DFT results

rVV10 predicts that HfSnSe3Te in P3m1 has a volume per atom of 27.9 Å³/atom. HISS predicts that BaSrNi4 in Immm has a volume per atom of 20.6 Å³/atom. r2SCAN predicts that Sn3GeO8 in P-4m2 (pressure: 10 GPa) has a volume per atom of 12.2 Å³/atom. PBEsol predicts that Be3Hg2ZnTe6 in P3m1 has a volume per atom of 26.9 Å³/atom. SevenNet-0 (machine-learned potential) predicts that Hf2V2CN3 in P4/mmm has a volume per atom of 10.5 Å³/atom. PET-OMat-S (machine-learned potential) gives SrCa2As2 in P-3m1 (-2.4% equibiaxial strain in (0001)) a volume per atom of 30.4 Å³/atom. r2SCAN predicts that FeRhPt4 in Amm2 (remark: doubtful) has a volume per atom of 14.7 Å³/atom. PBEsol predicts that Cu2TlBSe4 in I-4 has a volume per atom of 20.7 Å³/atom. r2SCAN gives CdZr2N in R-3m a volume per atom of 17.5 Å³/atom. PBEsol predicts that NaScTiPbO6 in R3 has a volume per atom of 12.0 Å³/atom. r2SCAN predicts that Cr4N in Cmmm (pressure: 2.5 GPa) has a volume per atom of 10.2 Å³/atom. Stillinger-Weber (force field) gives CdZn3S3Te in P3m1 a volume per atom of 23.3 Å³/atom. HSE06 gives BaMgIn3 in I-4m2 a volume per atom of 29.6 Å³/atom. optB86b-vdW gives YC8 in P6/mmm a volume per atom of 10.4 Å³/atom. PBEsol+D3(BJ) predicts that 2H-aluminum phosphide (pressure: 2 GPa) has a volume per atom of 19.6 Å³/atom. PBEsol+D3 predicts that CsRb2TeF in P4/mmm has a volume per atom of 34.1 Å³/atom. PET-OMat-S (machine-learned potential) gives Hf2ZnN in P6_3/mmc (pressure: 6 GPa) a volume per atom of 15.1 Å³/atom. PBEsol gives BeNaAgSiSe4 in I-4 a volume per atom of 22.5 Å³/atom. PBEsol gives NaGaGe in P6_3/mmc a volume per atom of 23.2 Å³/atom. Experimentally, MnO (Fm-3m) has a volume of 10.96 Å³/atom (diffraction). LDA gives zinc-blende manganese(II) oxide a volume per atom of 11.4 Å³/atom. r2SCAN+rVV10 gives ZrHf2SSe5 in P3m1 a volume per atom of 24.9 Å³/atom. HSE06 predicts that Au2In2BiSb in P-4m2 has a volume per atom of 25.7 Å³/atom. HSE06 gives AuCuSc2O4 in P-6m2 (at 4 GPa) a volume per atom of 12.9 Å³/atom. PBEsol predicts that In2GaAsP2 in Cm has a volume per atom of 22.2 Å³/atom. r2SCAN-L predicts that Mg3Pt2Au in P4/mmm (-1.5% equibiaxial strain in (110)) has a volume per atom of 16.0 Å³/atom. LDA gives ScInPbI6 in P312 a volume per atom of 39.2 Å³/atom. SOGGA predicts that AgAu5Cd2 in I4/mmm has a volume per atom of 17.2 Å³/atom. HSE06 predicts that RbNbF3 in Pm-3m (remark: doubtful: the cells may be in different spin or electronic states, so their differences needn't come from the stated change) has a volume per atom of 16.1 Å³/atom. r2SCAN predicts that AgSb in P2_1/m has a volume per atom of 22.5 Å³/atom. Experiment gives SnNb2O6 (C2/c) a volume of 12.87 Å³/atom (diffraction). PBEsol gives SnNb2O6 in C2/c a volume per atom of 12.9 Å³/atom. SCAN+rVV10 predicts that Li2TaNbSe6 in R3 (remark: doubtful: the cell isn't fully relaxed) has a volume per atom of 21.9 Å³/atom. When SnO2 (P42/mnm) is measured, the volume is 11.92 Å³/atom (diffraction). r2SCAN gives rutile SnO2 in P42/mnm a volume per atom of 12.1 Å³/atom.